First-principles data

Calculations on 1T-PtSe2 (space group P-3m1) (-3% biaxial strain in the (0001) plane) with DFT (r2SCAN) yield a near-Fermi-level density of states (DOS, window half-width ≈ 0.2 eV) of 0.179 states/eV per atom.
Calculations on AlB3As4 (space group P-43m, No. 215) with DFT (LDA) yield a mean atomic volume of 15.4 Å³ per atom.
Calculations on SiSn (space group P-3m1, No. 164) with RPBE yield a mean atomic volume of 28.5 Å³ per atom.
Calculations on cubic lead hafnium oxide (space group Pm-3m, No. 221) (relaxed from Pm-3m) with HSEsol yield a calculated minimum direct band gap of 3.417 eV. As measured, PbHfO3 (perovskite, Pbam) has a band gap of 3.4 eV (optical measurement).
Calculations on GeSi2 (space group I-4m2) (-1% biaxial strain in the (001) plane) with GFN1-xTB (tight binding) yield a lowest optical-branch frequency at the BZ center (negative for an imaginary mode) of 80.62 1/cm.
Calculations on NiCu5 (space group P-3m1, No. 164) with DFT-PBE (remark: doubtful: it includes the strain energy of another functional's geometry) yield a formation energy from the elements of 0.02 eV atom⁻¹.
Calculations on Zn2AsBr (space group P3m1, No. 156) (ε_biax = +3% in the (11-20) plane, all other strains zero) with PET-MAD-S 1.6 (machine-learned potential) yield a ΔE vs. the undeformed cell of 8.825 meV/atom and an average in-plane stress (tensile positive) of 1.630 GPa.
With DFT-PBE, we obtain for Pt2Cu3Al5 (space group P4/mmm, No. 123) (remark: without LO-TO splitting) a maximum zone-center phonon frequency (no LO-TO splitting) of 352 1/cm.